Q: What does DFT (PBE) give for zinc-blende Sn0.5Ge0.5?
A: The lattice constant a is 6.210 Å.

Task: estimate the DFT (PBE) result for the (111) surface of K [Im-3m] (21.2 Å film).
Answer: mean distance to the nearest neighbour 4.475 Å, distance between the film's outermost nuclei 19.35 Å and shortest distance between two atoms 4.438 Å

Q: What does DFT (PBE) give for Sb substituting for Se (next to 1 Mg and 3 Y) in Y4MgZnSe8 [I-4m2] (1 in 16) (remark: doubtful)?
A: The net spin moment of the cell is 0.246 μB and the largest spin moment on one atom is 0.062 μB.

Q: What does DFT (r2SCAN) give for Sc on the Mg site (Sc_Mg) in cubic Laves phase MgZn2 (1 in every 8 substituted)?
A: The lattice constant a is 7.289 Å, the mean distance from the doped site to its 16 nearest neighbours is 3.038 Å and the change in volume per atom is 0.651 %.

Q: What does WC give for the (001) surface of rutile TiO2 [P42/mnm] (5.9 Å film)?
A: The ionization potential is 6.86 eV.
Experiment gives the (001) surface of TiO2 (P42/mnm) an ionisation energy of 7.36 eV (single crystal, (001) face, photoelectron spectroscopy).

Q: What does vdW-DF-C09 give for α′-Ag3In [No. 221]?
A: The density of states within about 0.4 eV of the Fermi level is 0.307 states/eV per atom.

Task: estimate the DFT (PBE) result for the theta-aluminum oxide(001) surface (slab thickness = 21.9 Å) (remark: doubtful: it includes the strain energy of another functional's geometry).
Answer: surface energy 1.80 J/m²
In the lab, Al2O3 (phase not stated) shows a mean surface energy of 0.905 J/m² (face).

Q: What does SCAN give for the ordered Zr0.5Hf0.5O2(100) surface [No. 119] (slab thickness = 8.1 Å)?
A: The electron affinity is 2.66 eV.